Calculated properties

r2SCAN+rVV10 run on As2Fe2Se7Sr8 in C2/m finished: V/N = 27.8 Å³/atom
r2SCAN+rVV10 run on Mg8Zr2As3Se7 in R3m, no spin finished: V/N = 20.3 Å³/atom
r2SCAN+rVV10 run on pyrite-type zinc fluoride finished: V/N = 10.4 Å³/atom; vs measured: ZnF2 (P42/mnm): volume = 11.56 Å³/atom (293 K, diffraction)
PBE run on Ca2ILa3Pb3 in P6_3/mcm finished: V/N = 33.1 Å³/atom
PBE run on Hf2Al4C5 in R-3m finished: V/N = 11.9 Å³/atom
r2SCAN+rVV10 run on Ca2Pd2Ga in C2/c finished: V/N = 21.0 Å³/atom
r2SCAN+rVV10 run on BrLi7N2 in R3m finished: V/N = 11.9 Å³/atom
r²SCAN run on Sn3ZnZr5 in P6_3/mcm finished: V/N = 21.3 Å³/atom